DFT results

With Boltzmann equation in r2SCAN, we obtain for CsLuCdTe3 (space group Cmcm) an off-diagonal share of the lattice thermal conductivity at 300 K from r2SCAN Boltzmann transport of 7.90 %, an anisotropy factor κ_lat(max)/κ_lat(min) at T = 300 K from the BTE with the r2SCAN meta-GGA of 4.06, a lowest directional κL at 300 K (r2SCAN, phonon BTE) of 0.33 W m⁻¹ K⁻¹, an average phonon linewidth-to-frequency ratio at 300 K from the Boltzmann transport equation with r2SCAN of 2.55 % and a mean phonon thermal conductivity at 300 K calculated with the r2SCAN functional of 0.80 W m⁻¹ K⁻¹.
Calculations on Sr3SiO (space group Pnma) with Boltzmann equation in r2SCAN yield an off-diagonal share of the lattice thermal conductivity at 300 K from r2SCAN Boltzmann transport of 12.62 %, an anisotropy factor κ_lat(max)/κ_lat(min) at T = 300 K from the BTE with the r2SCAN meta-GGA of 1.06, a lowest directional κL at 300 K (r2SCAN, phonon BTE) of 2.59 W m⁻¹ K⁻¹, an average phonon linewidth-to-frequency ratio at 300 K from the Boltzmann transport equation with r2SCAN of 2.93 % and a mean phonon thermal conductivity at 300 K calculated with the r2SCAN functional of 2.67 W m⁻¹ K⁻¹.
Calculations on Lu2Sn2O7 (space group Fd-3m) with Boltzmann equation in r2SCAN yield an off-diagonal share of the lattice thermal conductivity at 300 K from r2SCAN Boltzmann transport of 25.83 %, an anisotropy factor κ_lat(max)/κ_lat(min) at T = 300 K from the BTE with the r2SCAN meta-GGA of 1.00, a κ_lat along the lowest-conductivity axis (T = 300 K, r²SCAN) of 2.27 W m⁻¹ K⁻¹, an average phonon linewidth-to-frequency ratio at 300 K from the Boltzmann transport equation with r2SCAN of 5.19 % and a directionally averaged lattice thermal conductivity κL at 300 K from the r2SCAN phonon BTE of 2.27 W m⁻¹ K⁻¹.
Calculations on ZnAlAsSe (space group R3m) with Boltzmann equation in r2SCAN yield an off-diagonal share of the lattice thermal conductivity at 300 K from r2SCAN Boltzmann transport of 0.30 %, an anisotropy factor κ_lat(max)/κ_lat(min) at T = 300 K from the BTE with the r2SCAN meta-GGA of 1.18, a lowest directional κL at 300 K (r2SCAN, phonon BTE) of 16.26 W m⁻¹ K⁻¹, an average phonon linewidth-to-frequency ratio at 300 K from the Boltzmann transport equation with r2SCAN of 0.68 % and a mean phonon thermal conductivity at 300 K calculated with the r2SCAN functional of 18.3 W m⁻¹ K⁻¹.
With Boltzmann equation in r2SCAN, we obtain for NaBeAs (space group P63/mmc) an off-diagonal share of the lattice thermal conductivity at 300 K from r2SCAN Boltzmann transport of 0.88 %, an anisotropy factor κ_lat(max)/κ_lat(min) at T = 300 K from the BTE with the r2SCAN meta-GGA of 4.70, a lowest directional κL at 300 K (r2SCAN, phonon BTE) of 3.00 W m⁻¹ K⁻¹, an average phonon linewidth-to-frequency ratio at 300 K from the Boltzmann transport equation with r2SCAN of 1.23 % and a mean phonon thermal conductivity at 300 K calculated with the r2SCAN functional of 10.4 W m⁻¹ K⁻¹.
With Boltzmann equation in r2SCAN, we obtain for Mg5OS4 (space group I-4m2) an off-diagonal share of the lattice thermal conductivity at 300 K from r2SCAN Boltzmann transport of 3.23 %, a lattice thermal conductivity anisotropy κ_max/κ_min at 300 K (r2SCAN) of 2.15, a κ_lat along the lowest-conductivity axis (T = 300 K, r²SCAN) of 5.30 W m⁻¹ K⁻¹, a mean phonon Γ/ω (r2SCAN, 300 K) of 1.2 % and a directionally averaged lattice thermal conductivity κL at 300 K from the r2SCAN phonon BTE of 9.37 W m⁻¹ K⁻¹.
Calculations on BiTa7O19 (space group P-6c2) with Boltzmann equation in r2SCAN yield an off-diagonal share of the lattice thermal conductivity at 300 K from r2SCAN Boltzmann transport of 50.54 % and an average phonon linewidth-to-frequency ratio at 300 K from the Boltzmann transport equation with r2SCAN of 6.78 %.
Calculations on La2ZnPdO6 (space group P21/c) with Boltzmann equation in r2SCAN yield an off-diagonal share of the lattice thermal conductivity at 300 K from r2SCAN Boltzmann transport of 11.48 %, an anisotropy factor κ_lat(max)/κ_lat(min) at T = 300 K from the BTE with the r2SCAN meta-GGA of 1.32, a lowest directional κL at 300 K (r2SCAN, phonon BTE) of 3.25 W m⁻¹ K⁻¹, an average phonon linewidth-to-frequency ratio at 300 K from the Boltzmann transport equation with r2SCAN of 2.82 % and a mean phonon thermal conductivity at 300 K calculated with the r2SCAN functional of 3.87 W m⁻¹ K⁻¹.
With Boltzmann equation in r2SCAN+rVV10, we obtain for BSe (space group R-3m) an off-diagonal share of the lattice thermal conductivity at 300 K from r2SCAN Boltzmann transport of 0.10 %, an average phonon linewidth-to-frequency ratio at 300 K from the Boltzmann transport equation with r2SCAN of 0.15 % and a mean phonon thermal conductivity κph at 300 K calculated using r2SCAN with van der Waals corrections of 78.0 W m⁻¹ K⁻¹.
With Boltzmann equation in r2SCAN+rVV10, we obtain for YZnAsO (space group P4/nmm) an off-diagonal share of the lattice thermal conductivity at 300 K from r2SCAN Boltzmann transport of 2.81 %, an anisotropy factor κ_lat(max)/κ_lat(min) at T = 300 K from the BTE with the r2SCAN meta-GGA of 2.05, a lowest directional κL at 300 K (r2SCAN, phonon BTE) of 3.44 W m⁻¹ K⁻¹, an average phonon linewidth-to-frequency ratio at 300 K from the Boltzmann transport equation with r2SCAN of 2.21 % and a mean phonon thermal conductivity κph at 300 K calculated using r2SCAN with van der Waals corrections of 5.83 W m⁻¹ K⁻¹.
With Boltzmann equation in r2SCAN, we obtain for Ga2AlAsSe3 (space group Cm) an off-diagonal share of the lattice thermal conductivity at 300 K from r2SCAN Boltzmann transport of 0.47 %, an anisotropy factor κ_lat(max)/κ_lat(min) at T = 300 K from the BTE with the r2SCAN meta-GGA of 2.39, a lowest directional κL at 300 K (r2SCAN, phonon BTE) of 6.29 W m⁻¹ K⁻¹, an average phonon linewidth-to-frequency ratio at 300 K from the Boltzmann transport equation with r2SCAN of 0.68 % and a mean phonon thermal conductivity at 300 K calculated with the r2SCAN functional of 9.9 W m⁻¹ K⁻¹.
In the lab, AgGaTe2 (I-42d) shows a thermal conductivity of 1 W/(m K) (chalcopyrite, 300 K). Calculations on chalcopyrite AgGaTe2 with Boltzmann equation in r2SCAN yield an off-diagonal share of the lattice thermal conductivity at 300 K from r2SCAN Boltzmann transport of 4.88 %, an anisotropy factor κ_lat(max)/κ_lat(min) at T = 300 K from the BTE with the r2SCAN meta-GGA of 1.00, a lowest directional κL at 300 K (r2SCAN, phonon BTE) of 1.74 W m⁻¹ K⁻¹, an average phonon linewidth-to-frequency ratio at 300 K from the Boltzmann transport equation with r2SCAN of 3.09 % and a directionally averaged lattice thermal conductivity κL at 300 K from the r2SCAN phonon BTE of 1.74 W m⁻¹ K⁻¹.
Calculations on Sr2LaAgF8 (space group I4/mmm) with Boltzmann equation in r2SCAN yield an off-diagonal share of the lattice thermal conductivity at 300 K from r2SCAN Boltzmann transport of 16.00 %, an anisotropy factor κ_lat(max)/κ_lat(min) at T = 300 K from the BTE with the r2SCAN meta-GGA of 1.05, a lowest directional κL at 300 K (r2SCAN, phonon BTE) of 2.43 W m⁻¹ K⁻¹, an average phonon linewidth-to-frequency ratio at 300 K from the Boltzmann transport equation with r2SCAN of 4.90 % and a mean phonon thermal conductivity at 300 K calculated with the r2SCAN functional of 2.47 W m⁻¹ K⁻¹.
Calculations on PbSi3Te4 (space group R3m) with Boltzmann equation in r2SCAN+rVV10 yield an off-diagonal share of the lattice thermal conductivity at 300 K from r2SCAN Boltzmann transport of 16.57 %, a κL,max/κL,min (r2SCAN+vdW, 300 K) of 1.19, a lowest directional κL at 300 K (r2SCAN+vdW) of 0.94 W m⁻¹ K⁻¹, a mode-averaged phonon linewidth normalized by frequency at 300 K in r2SCAN with van der Waals corrections of 5.4 % and a directionally averaged lattice thermal conductivity κL at 300 K from the r2SCAN phonon BTE of 1.07 W m⁻¹ K⁻¹.
With Boltzmann equation in r2SCAN, we obtain for Ca2InTaO6 (space group P21/c) an off-diagonal share of the lattice thermal conductivity at 300 K from r2SCAN Boltzmann transport of 11.20 %, an anisotropy factor κ_lat(max)/κ_lat(min) at T = 300 K from the BTE with the r2SCAN meta-GGA of 1.13, a lowest directional κL at 300 K (r2SCAN, phonon BTE) of 4.71 W m⁻¹ K⁻¹, an average phonon linewidth-to-frequency ratio at 300 K from the Boltzmann transport equation with r2SCAN of 2.37 % and a mean phonon thermal conductivity at 300 K calculated with the r2SCAN functional of 5 W m⁻¹ K⁻¹.
With Boltzmann equation in r2SCAN, we obtain for chalcopyrite BeSiAs2 (space group I-42d) an off-diagonal share of the lattice thermal conductivity at 300 K from r2SCAN Boltzmann transport of 0.38 %, an anisotropy factor κ_lat(max)/κ_lat(min) at T = 300 K from the BTE with the r2SCAN meta-GGA of 1.01, a lowest directional κL at 300 K (r2SCAN, phonon BTE) of 123.53 W m⁻¹ K⁻¹, an average phonon linewidth-to-frequency ratio at 300 K from the Boltzmann transport equation with r2SCAN of 0.21 % and a mean phonon thermal conductivity at 300 K calculated with the r2SCAN functional of 124.0 W m⁻¹ K⁻¹.
Calculations on Ga2SiTe (space group I-42d) with Boltzmann equation in r2SCAN+rVV10 yield an off-diagonal share of the lattice thermal conductivity at 300 K from r2SCAN Boltzmann transport of 0.82 %, an anisotropy factor κ_lat(max)/κ_lat(min) at T = 300 K from the BTE with the r2SCAN meta-GGA of 1.15, a lowest directional κL at 300 K (r2SCAN, phonon BTE) of 11.13 W m⁻¹ K⁻¹, a mode-averaged phonon linewidth normalized by frequency at 300 K in r2SCAN with van der Waals corrections of 0.6 % and a directionally averaged lattice thermal conductivity κL at 300 K from the r2SCAN phonon BTE of 12.21 W m⁻¹ K⁻¹.
Calculations on CuVF6 (space group P-1) with Boltzmann equation in r2SCAN yield an off-diagonal share of the lattice thermal conductivity at 300 K from r2SCAN Boltzmann transport of 9.24 % and an average phonon linewidth-to-frequency ratio at 300 K from the Boltzmann transport equation with r2SCAN of 3.43 %.
Calculations on Sr14Sn3As12 (space group R3) with Boltzmann equation in r2SCAN+rVV10 yield an off-diagonal share of the lattice thermal conductivity at 300 K from r2SCAN Boltzmann transport of 23.46 %, an anisotropy factor κ_lat(max)/κ_lat(min) at T = 300 K from the BTE with the r2SCAN meta-GGA of 1.06, a lowest directional κL at 300 K (r2SCAN, phonon BTE) of 0.96 W m⁻¹ K⁻¹, an average phonon linewidth-to-frequency ratio at 300 K from the Boltzmann transport equation with r2SCAN of 1.95 % and a mean phonon thermal conductivity κph at 300 K calculated using r2SCAN with van der Waals corrections of 0.998 W m⁻¹ K⁻¹.
Calculations on Ga2BiSb (space group I-42d) with Boltzmann equation in r2SCAN+rVV10 yield an off-diagonal share of the lattice thermal conductivity at 300 K from r2SCAN Boltzmann transport of 0.69 % and an average phonon linewidth-to-frequency ratio at 300 K from the Boltzmann transport equation with r2SCAN of 0.42 %.
Calculations on BaTi6O13 (space group P-1) with Boltzmann equation in r2SCAN yield an off-diagonal share of the lattice thermal conductivity at 300 K from r2SCAN Boltzmann transport of 35.97 %, an anisotropy factor κ_lat(max)/κ_lat(min) at T = 300 K from the BTE with the r2SCAN meta-GGA of 1.19, a lowest directional κL at 300 K (r2SCAN, phonon BTE) of 2.14 W m⁻¹ K⁻¹, an average phonon linewidth-to-frequency ratio at 300 K from the Boltzmann transport equation with r2SCAN of 3.75 % and a mean phonon thermal conductivity at 300 K calculated with the r2SCAN functional of 2.33 W m⁻¹ K⁻¹.
Experiment gives ScBO3 (R-3c) a thermal conductivity of 23 W/(m K) (along c, 300 K, absolute steady-state longitudinal heat flow). With Boltzmann equation in r2SCAN, we obtain for calcite-type ScBO3 (space group R-3c) an off-diagonal share of the lattice thermal conductivity at 300 K from r2SCAN Boltzmann transport of 2.30 %, an anisotropy factor κ_lat(max)/κ_lat(min) at T = 300 K from the BTE with the r2SCAN meta-GGA of 1.07, a lowest directional κL at 300 K (r2SCAN, phonon BTE) of 17.15 W m⁻¹ K⁻¹, an average phonon linewidth-to-frequency ratio at 300 K from the Boltzmann transport equation with r2SCAN of 1.09 %, a directionally averaged lattice thermal conductivity κL at 300 K from the r2SCAN phonon BTE of 17.93 W m⁻¹ K⁻¹ and an average lattice thermal conductivity at 300 K for a grain size of 20 nm (r2SCAN) of 7.47 W m⁻¹ K⁻¹.
With Boltzmann equation in r2SCAN, we obtain for SrCaSi (space group Pnma) an off-diagonal share of the lattice thermal conductivity at 300 K from r2SCAN Boltzmann transport of 6.00 %, an anisotropy factor κ_lat(max)/κ_lat(min) at T = 300 K from the BTE with the r2SCAN meta-GGA of 1.10, a lowest directional κL at 300 K (r2SCAN, phonon BTE) of 2.33 W m⁻¹ K⁻¹, an average phonon linewidth-to-frequency ratio at 300 K from the Boltzmann transport equation with r2SCAN of 1.70 % and a directionally averaged lattice thermal conductivity κL at 300 K from the r2SCAN phonon BTE of 2.46 W m⁻¹ K⁻¹.
Calculations on Na3TeF (space group Pm-3m) with Boltzmann equation in r2SCAN+rVV10 yield an off-diagonal share of the lattice thermal conductivity at 300 K from r2SCAN Boltzmann transport of 11.31 %, an anisotropy factor κ_lat(max)/κ_lat(min) at T = 300 K from the BTE with the r2SCAN meta-GGA of 1.00, a lowest directional κL at 300 K (r2SCAN, phonon BTE) of 1.96 W m⁻¹ K⁻¹, an average phonon linewidth-to-frequency ratio at 300 K from the Boltzmann transport equation with r2SCAN of 4.26 % and a directionally averaged lattice thermal conductivity κL at 300 K from the r2SCAN phonon BTE of 1.96 W m⁻¹ K⁻¹.